First-principles data

Na2BrCl in P4/mmm, 3 + 3 superlattice by r2SCAN meta-GGA → theoretical band gap 5.25 eV
Ca2MgSbBi in Cmc21 by HSE06 hybrid DFT → theoretical band gap 0.86 eV
Ge3Si7 in R3m, +0.75% biaxial strain in the (0001) plane by rSCAN → theoretical band gap 0.69 eV; vs lab value: Si0.7Ge0.3 (alloy, amorphous): optical gap = 1.5 eV (film, hydrogenated (a-SiGe:H), Tauc plot)
ZrRuRhZn in Pmmm by SG4 → theoretical band gap 0.00 eV
GaAlBP3 in Imm2 by r2SCAN meta-GGA → theoretical band gap 1.05 eV
ZnNbF6 in P312 by WC → theoretical band gap 0.00 eV
HfZrTiTeSe5 in P1 by BEEF-vdW → theoretical band gap 0.00 eV
In3AlN3As in P3m1 by HSE06 hybrid DFT → theoretical band gap 0.00 eV
ordered In0.25Al0.75As0.5Sb0.5 in R3m, -1.5% biaxial strain in the (0001) plane by HSE06 hybrid DFT → theoretical band gap 1.15 eV
Cs2K2ZnBi2 in R-3m by DSH → theoretical band gap 1.42 eV
PbSbO2I in I4mm by GW (G₀W₀@PBEsol) → theoretical band gap 2.08 eV; vs lab value: PbSbO2I (alloy, I4/mmm): band gap = 2.48 eV (UV/Vis diffuse reflectance)
YScGaN3 in P3m1 by ωB97X → theoretical band gap 6.42 eV
CaYCuAg in F-43m, on the lattice of CaYAuAg by DFT (PBEsol) → theoretical band gap 0.00 eV
Sn3N4 in Pnma by DFT-LDA → theoretical band gap 0.40 eV; vs lab value: Sn3N4 (γ, spinel, Fd-3m): band gap = 1.6 eV (direct, approximate)
InAl4N3As2 in R3m by HSE12 → theoretical band gap 0.00 eV
Cs2LiTlCl6 in Fm-3m by HISS → theoretical band gap 3.42 eV
ordered Zr0.5Ti0.5GeO4 in Immm by QSGW → theoretical band gap 4.27 eV
wurtzite SiC, +1.6% biaxial strain in the (11-20) plane by DFT-LDA → theoretical band gap 2.04 eV; vs lab value: unstrained SiC (2H, P63mc): band gap = 3.2 eV
ScCo2Si2 in I4/mmm by vdW-DF2 → theoretical band gap 0.00 eV
Cs2KBr3 in P-3m1 by HSE03 → theoretical band gap 5.16 eV
GaSb in P42/mnm by SCAN0 → theoretical band gap 1.32 eV; vs lab value: GaSb (sphalerite, F-43m): band gap = 0.72 eV
ordered RaZn2As0.5P1.5 in Amm2 by HSE06 hybrid DFT → theoretical band gap 0.63 eV
HfSSe in P3m1, -3% biaxial strain in the (0001) plane by HSE12s → theoretical band gap 0.87 eV
NaLuRuH6 in F-43m, +4.5% shear strain between [110] and [001] by HSE06 hybrid DFT → theoretical band gap 4.03 eV
Li2BeSi in F-43m by HSE06 hybrid DFT → theoretical band gap 0.76 eV
Nb3V3C5N in P4/mmm by HSE06 hybrid DFT → theoretical band gap 0.00 eV
ordered Sn0.25Ge0.5Si0.25S2 in P-4 by HISS → theoretical band gap 4.32 eV
TiNbGaC in P-6m2 by DFT (PBEsol) → theoretical band gap 0.00 eV
In2PAs in R3m by SCAN0 → theoretical band gap 1.51 eV
BaLaS2F in P4/nmm, -0.5% biaxial strain in the (100) plane by HSE06 hybrid DFT → theoretical band gap 1.29 eV
hcp Ir, +2.4% biaxial strain in the (11-20) plane by DFT-LDA → theoretical band gap 0.00 eV; vs lab value: unstrained Ir (fcc, Fm-3m): band gap = 0 eV (a metal, no gap)
ordered RbKAgAs0.5P0.5 in Pm by HSE06 hybrid DFT → theoretical band gap 1.80 eV